DFT results

DFT (PBE) gives Bi substituting for Se (next to 6 Ge) in a sheet of ScGe2SbSe5 (5% Bi) a computed widest gap near the Fermi level of 0.517 eV and a computed gap between filled and empty levels of 0.000 eV.

DFT (r2SCAN) predicts that substitutional Bi on the Ti site in ordered Ba0.5Sr0.5Ti0.5Zr0.5O3 (space group F-43m) (substitution level 1/4) has a computed widest gap near the Fermi level of 1.239 eV and a computed gap between filled and empty levels of 0.000 eV.

HSE06@PBE gives a neutral native Te interstitial in ordered Zn0.5Mg0.5Se0.5Te0.5 (space group P3m1) (periodic cell with 36 atoms) a computed widest gap near the Fermi level of 1.456 eV and a computed gap between filled and empty levels of 1.456 eV.

DFT (PBE) gives a neutral N vacancy (next to 4 Si) in GeSi5N8 (space group R-3m) (28-atom cell) (remark: doubtful: the moment doesn't fit the electron count, so bands are partly filled on this k-mesh) a computed widest gap near the Fermi level of 1.141 eV and a computed gap between filled and empty levels of 0.000 eV.

r2SCANh gives a neutral native Hf interstitial in Sn3HfO8 (space group C222) (periodic cell with 36 atoms) a computed widest gap near the Fermi level of 1.587 eV and a computed gap between filled and empty levels of 1.454 eV.

DFT (PBE) predicts that GeSi3O8 (space group Cmmm) has a computed widest gap near the Fermi level of 3.614 eV and a computed gap between filled and empty levels of 3.614 eV.

HSE06@PBE gives neutral antisite As on the Al sublattice (site 1 of 4) in ordered AlP0.75As0.25 (space group Cm) (periodic cell with 48 atoms) a computed widest gap near the Fermi level of 1.010 eV and a computed gap between filled and empty levels of 0.920 eV.

SCAN gives a neutral As-on-Sb antisite in Al2AsSb (space group R3m) (28-atom cell) a computed widest gap near the Fermi level of 0.825 eV and a computed gap between filled and empty levels of 0.825 eV.

DFT (PBE) gives AlGaInScS6 (space group R3) a computed widest gap near the Fermi level of 1.210 eV and a computed gap between filled and empty levels of 1.210 eV.

r2SCAN+rVV10 gives a neutral Sc-on-Ga antisite (site 1 of 2) in Sc3InGa2N6 (space group Cm) (24-atom cell) a computed widest gap near the Fermi level of 1.562 eV and a computed gap between filled and empty levels of 1.562 eV.

LAK predicts that substitutional P on the S site (site 2 of 5) in ordered Hg0.2Mg0.8S (space group Cm) (substitution level 1/15) (remark: doubtful: the moment doesn't fit the electron count, so bands are partly filled on this k-mesh) has a computed widest gap near the Fermi level of 1.881 eV and a computed gap between filled and empty levels of 0.000 eV.

DFT (PBE) predicts that substitutional Sb on the As site in ordered GaAs0.25P0.75 (space group P-43m) (substitution level 1/4) has a computed widest gap near the Fermi level of 1.127 eV and a computed gap between filled and empty levels of 1.127 eV. In experiments on GaAs0.25P0.75 (alloy, F-43m), the band gap is 2.12 eV (300 K, indirect, single-crystal epitaxial film, optical measurement).

PBE0 predicts that Sn2Ge5Si5 (space group P1) has a computed widest gap near the Fermi level of 1.258 eV and a computed gap between filled and empty levels of 1.258 eV.

vdW-DF-cx gives wurtzite GaP (space group P63mc) a computed widest gap near the Fermi level of 1.387 eV and a computed gap between filled and empty levels of 1.387 eV. Experimentally, GaP (P63mc) has a band gap of 2.19 eV (nanostructure, film, 10 K, photoluminescence excitation).

r2SCAN+D3(BJ)-ATM predicts that substitutional Nb on the Ta site in alumotantite (TaAlO4) (substitution level 1/8) has a computed widest gap near the Fermi level of 3.637 eV and a computed gap between filled and empty levels of 3.637 eV.

DFT (r2SCAN) predicts that ScInAl2O6 (space group R3) has a computed widest gap near the Fermi level of 4.007 eV and a computed gap between filled and empty levels of 4.007 eV.